First-principles data

According to r2SCAN+SOC, In₂LaKI₅Cl [P1] (remark: doubtful: it includes the strain energy of another functional's geometry) has an E_f of -1.46 eV/atom.
According to vdW-DF-C09, Al₃Pd₂La [P6/mmm] has a calculated energy gap of 0.00 eV. Experimentally, it has a band gap of 0 eV (a metal, no gap).
At the r2SCAN level, WMoSe4 [R3m] shows a calculated minimum direct band gap of 1.383 eV. In experiments on WMoSe4 (alloy, P63/mmc), the smallest direct gap is 1.56 eV (optical absorption at room temperature).
At the vdW-DF3-opt2 level, Li₃SbSe₄ [I4̄2m] shows an E_f of -0.76 eV/atom.
At the HSE06 level, Cs5F4I [C2/m] shows a ⟨d_NN⟩ (I site, 6-fold coordination) of 3.865 Å.
According to r2SCAN, Bi₂Cd₂NaK [P4mm] has an E_f of -0.37 eV/atom.
According to SevenNet-l3i5 (machine-learned potential), Ag₂La₂O₅ [C2/m] (remark: without LO-TO splitting) has a highest Γ-point phonon frequency of 507 cm-1.
At the PET-MAD-S 1.6+D3(BJ) (machine-learned potential) level, HgCdSe₂ [Cm] (remark: without LO-TO splitting) shows a highest Γ-point phonon frequency of 187 cm-1.
At the PBEsol level, LiPtAl2 [Fm-3m] shows an electronic density of states near the Fermi level (within about 0.2 eV) of 0.241 states/eV per atom, an avg. Fermi velocity v_F of 9.984 10⁵ m/s, a direction-averaged ω_p of 7.013 eV and a mean ρ_0 × λ over crystal directions of 10.64 10⁻¹⁶ Ω m².
At the r2SCAN+D3(BJ)-ATM level, In₂YLaO₆ [Pmn2₁] (remark: doubtful: it includes the strain energy of another functional's geometry) shows an E_f of -2.85 eV/atom.
At the HSE06 level, ZnCd₇Se₈ [P3m1] shows a calculated minimum direct band gap of 1.573 eV.
At the r2SCAN level, AlGa3P2As2 [P3m1] (at 4 GPa) (remark: without LO-TO splitting) shows a highest Γ-point phonon frequency of 448 cm-1.
At the rSCAN level, Ti₃HfN₄ [Pmm2] shows an electronic density of states near the Fermi level (within about 0.2 eV) of 0.333 states/eV per atom.
At the PBEsol level, HgK₂GeSe₄ [I4̄2m] shows a min. optical phonon freq. at Γ (imag. as negative) of 36.82 cm-1.
At the r2SCAN+D3(BJ) level, SnCu₂Cl₆ [R3] shows a min. optical phonon freq. at Γ (imag. as negative) of 65.06 cm-1.
According to r2SCAN, monocalcium aluminate [Cmcm] has an atomic volume of 9.5 A^3/atom. Experiment gives CaAl2O4 (P21/c) a volume of 12.76 Å³/atom (diffraction).